Calculated properties

- C3H3N3S3 (space group P-1), at 1 GPa: r2SCAN+D3(BJ) (remark: doubtful: two programs disagree under rVV10) unit-cell edge length a 6.810 Å; vs observed: C3H3N3S3 (P-1): a = 6.969, b = 8.807, c = 11.356 Å (single crystal, 173 K, single-crystal X-ray diffraction, on the paper's own axes)
- Ag3CuBr8 (space group R-3m), at 1 GPa: r²SCAN unit-cell edge length a 9.373 Å, unit cell dimension c 11.81 Å, density ρ 5.691 g cm⁻³, avg. NN distance rNN 2.580 Å, shortest Br–X distance (X in the first shell) 2.508 Å, longest Br bond length in the first coordination shell 2.720 Å
- Sc4CoCu3 (space group Pmm2): r²SCAN unit-cell edge length a 3.305 Å, unit-cell parameter b 4.264 Å, unit cell dimension c 9.730 Å, density ρ 5.200 g cm⁻³, avg. NN distance rNN 2.612 Å
- HfRhIn5 (space group P4/mmm), at 2 GPa: r²SCAN unit-cell edge length a 4.538 Å, unit cell dimension c 7.187 Å, density ρ 9.597 g cm⁻³, avg. NN distance rNN 2.824 Å, shortest Rh–X distance (X in the first shell) 2.716 Å, longest Rh bond length in the first coordination shell 2.716 Å